{"formula": "Nb2N", "sg": "P4_2/mnm, tetragonal", "observed": "Nb2N (phase not stated): band gap = 0 eV (a metal, no gap)", "xc": "HISS", "calculated bandgap [eV]": 0.00}
{"formula": "TaAlB4", "sg": "P6/mmm, hexagonal", "xc": "HSE", "calculated bandgap [eV]": 0.00}
{"formula": "BaSr2NiS4", "sg": "C2/c, monoclinic", "xc": "r²SCAN50", "remark": "not the ground state", "calculated bandgap [eV]": 5.44}
{"formula": "YScSe2", "sg": "P4/mmm, tetragonal", "xc": "LDA", "calculated bandgap [eV]": 0.00}
{"formula": "Al6P5As", "sg": "P3m1, trigonal", "case": "at 1 GPa", "xc": "HSE", "calculated bandgap [eV]": 1.96}
{"formula": "NaIn3P2Te2", "sg": "P-4m2, tetragonal", "xc": "HSE", "calculated bandgap [eV]": 1.14}
{"formula": "GeCu2O4", "sg": "Fddd, orthorhombic", "case": "+1% biaxial strain in the (110) plane", "xc": "HSE", "calculated bandgap [eV]": 3.20}
{"formula": "TaCuRhZn", "sg": "I-4m2, tetragonal", "xc": "r²SCAN+rVV10", "calculated bandgap [eV]": 0.00}
{"formula": "ordered Sc0.5Ga0.5N", "sg": "C2/m, monoclinic", "xc": "LAK", "calculated bandgap [eV]": 1.86}
{"formula": "Sn2O3", "sg": "R-3", "xc": "HSE", "calculated bandgap [eV]": 3.21}
{"formula": "ordered Al1.5Ga0.5O3", "sg": "Pc, monoclinic", "case": "-2% uniaxial strain along [010]", "observed": "Al1.5Ga0.5O3 (alloy, R-3c): band gap = 7.88 eV (film, XPS energy-loss onset)", "xc": "HSE", "calculated bandgap [eV]": 6.41}
{"formula": "Nb2WAlC2", "sg": "P6_3mc, hexagonal", "xc": "HSE", "calculated bandgap [eV]": 0.00}
{"formula": "CuCdI3", "sg": "C2/m, monoclinic", "xc": "HSE06+D3(BJ)", "calculated bandgap [eV]": 2.51}
{"formula": "Ca3BN3", "sg": "P4/mmm, tetragonal", "xc": "r²SCAN0", "calculated bandgap [eV]": 2.28}
{"formula": "TaCo2P2", "sg": "P-3m1, trigonal", "xc": "HSE", "calculated bandgap [eV]": 0.00}
{"formula": "CsRbCd2As2", "sg": "P-3m1, trigonal", "xc": "r²SCANh", "calculated bandgap [eV]": 0.61}
{"formula": "ErLuV2O8", "sg": "I-4", "observed": "Lu0.5Er0.5VO4 (alloy, I41/amd): band gap = 3.68 eV (diffuse reflectance)", "xc": "DD-RSH-CAM", "calculated bandgap [eV]": 5.21}
{"formula": "NbAuZn", "sg": "Cmcm, orthorhombic", "xc": "PBEsol+DMFT", "calculated bandgap [eV]": 0.00}
{"formula": "HgLaScCd", "sg": "F-43m, cubic", "xc": "GGA-PBEsol", "calculated bandgap [eV]": 0.00}
{"formula": "Pt2AgSn", "sg": "Fm-3m, cubic", "xc": "rev-vdW-DF2", "calculated bandgap [eV]": 0.00}
{"formula": "Al5N2P2Sb", "sg": "R3m, rhombohedral", "case": "on the lattice of Ga5N2P2Sb", "xc": "HSE", "calculated bandgap [eV]": 0.00}
{"formula": "GaAlSb2", "sg": "R3m", "case": "-1.2% biaxial strain in the (0001) plane", "xc": "HSE", "calculated bandgap [eV]": 1.13}
{"formula": "CrSe2", "sg": "Cmcm, orthorhombic", "observed": "CrSe2 (1H (trigonal prismatic) monolayer, P63/mmc): band gap = 0.75 eV (monolayer, film, nanostructure, scanning tunneling spectroscopy)", "xc": "r²SCAN-L", "calculated bandgap [eV]": 0.00}
{"formula": "WRu3", "sg": "Pmm2", "xc": "r²SCAN+SOC", "calculated bandgap [eV]": 0.00}